Simulation summary

A sheet of HfSn4S10 (space group C2/m) (1 layer) was studied in HSE06 (remark: doubtful: the k-mesh, or the interpolation on it, may be too coarse), where its computed band gap equals 2.04 eV.

Within HSE06, rhombohedral ScAsSe$_2$Te (space group R3m) is found to have a computed band gap of 0.62 eV.

indium gallium aluminum sulfide (InGaAl2S6) (space group R3, No. 146) was studied in HSEsol, where its computed band gap equals 2.66 eV.

As measured, HfO2 (phase not stated) has a band gap of 5.6 eV (approximate, gate dielectric). HfO2 (space group P42/nmc) was studied in GW (G0W0@PBEsol), where its computed band gap equals 6.20 eV.

The (11$\bar{2}$0) face of rhombohedral GeSnSSe (space group R3m) (8.0 Å slab) was studied in PBE, where its computed band gap equals 0.79 eV.

A sheet of HfSn2S5Se (space group Cm) (2 layers) was studied in HSE06@PBE, where its computed band gap equals 1.46 eV.

Within PBEsol+D3(BJ), tetragonal strontium sulfide Sr$_2$S$_3$ (space group I4$_1$md) is found to have a computed band gap of 0.95 eV.

The (010) face of monoclinic tantalum niobium oxide TaNbO$_5$ (space group Cm) (7.7 Å slab) was studied in PBE0@PBE, where its computed band gap equals 5.05 eV.

Within HSE06@PBE, the (11$\bar{2}$0) face of trigonal indium gallium aluminum phosphide InGaAlP$_3$ (space group P3m1) (4.0 Å slab) is found to have a computed band gap of 2.70 eV.

Experimentally, bulk GeO2 (rutile, P42/mnm) has a band gap of 4.68 eV (10 K, optical absorption). The (100) face of rutile germanium dioxide (8.9 Å slab) was studied in PBE, where its computed band gap equals 1.73 eV.

In experiments on bulk BN (hexagonal, P63/mmc), the band gap is 5.8 eV (298 K). Within HSE06@PBE, the (10$\bar{1}$0) face of wurtzite boron nitride (8.8 Å slab) is found to have a computed band gap of 5.22 eV.

Within r2SCAN, the (11$\bar{2}$0) face of trigonal Al$_2$NP (space group P3m1) (8.6 Å slab) is found to have a computed band gap of 1.55 eV.

Experimentally, PdSb (P63/mmc) has a band gap of 0 eV (B8_1, a metal, no gap). sudburyite (palladium antimonide) was studied in optB88-vdW, where its computed band gap equals 0.00 eV.

Experiment gives bulk HgTe (F-43m) a band gap of 0 eV (a semimetal, at an unstated temperature). Within HSE06, the (110) surface of HgTe (space group F-43m) (13.8 Å film) is found to have a computed band gap of 0.92 eV.

The (11$\bar{2}$0) face of trigonal indium gallium aluminum nitride In$_2$GaAlN$_4$ (space group P3m1) (6.7 Å slab) was studied in r2SCAN+D3(BJ), where its computed band gap equals 1.26 eV.

Experimentally, bulk PdSe2 (layered pentagonal, Pbca) has a band gap of 0.49 eV (300 K, photoconductor spectral response). The (110) face of pyrite-type palladium diselenide (4.4 Å slab) was studied in PBE, where its computed band gap equals 0.00 eV.